Calculated properties

Formula & Space group & Case & Method & Remark & Volume [Å³/atom] & experimental value \\
\hline
tetragonal O6 Pb2 Ti1 Zr1 & P4/mmm, tetragonal & at 12 GPa & LDA & - & 12.1 & - \\
monoclinic Hf1 N2 O1 Si1 & P2$_{1}$, monoclinic & - & MACE-MPA-0 (machine-learned potential) & - & 15.6 & - \\
alpha-CoI$_{2}$ & - & - & rVV10 & not the ground state & 30.6 & - \\
covellite CuS & - & +1.2% uniaxial strain along [0001] & PBE & - & 17.4 & unstrained CuS (P63/mmc): volume = 16.82 Å³/atom (55 K, diffraction) \\
monoclinic ordered InSb$_{0.2}$As$_{0.8}$ & Cm, monoclinic & - & GFN1-xTB (tight binding) & - & 29.3 & - \\
beta-Ag$_{2}$Te & - & +0.8% biaxial strain in the (010) plane & PBEsol & - & 21.9 & unstrained Ag2Te (P21/c): volume = 22.56 Å³/atom (297 K, diffraction) \\
SiGe & Cc & -2% biaxial strain in the (010) plane & CHGNet 0.3.0 (machine-learned potential) & - & 21.8 & - \\
rhombohedral Bi1 Li2 O6 Sb1 & R3, rhombohedral & +1.6% biaxial strain in the (0001) plane & PBEsol & - & 12.2 & - \\
monoclinic Al1 In1 N4 Sc2 & C2/m, monoclinic & +0.8% uniaxial strain along [100] & PET-OMat-S (machine-learned potential) & - & 11.2 & - \\
monoclinic Al3 As3 N8 & Pm, monoclinic & - & SevenNet-l3i5 (machine-learned potential) & - & 12.1 & - \\
monoclinic ordered Ge$_{0.5}$Si$_{2.5}$N$_{4}$ & Pm, monoclinic & -2% biaxial strain in the (010) plane & PBEsol & - & 10.4 & - \\
hexagonal Cu2 Mg1 & P6/mmm, hexagonal & - & PBE+D3(BJ) & - & 13.8 & Cu2 Mg1 (Fd-3m): volume = 14.42 Å³/atom (diffraction) \\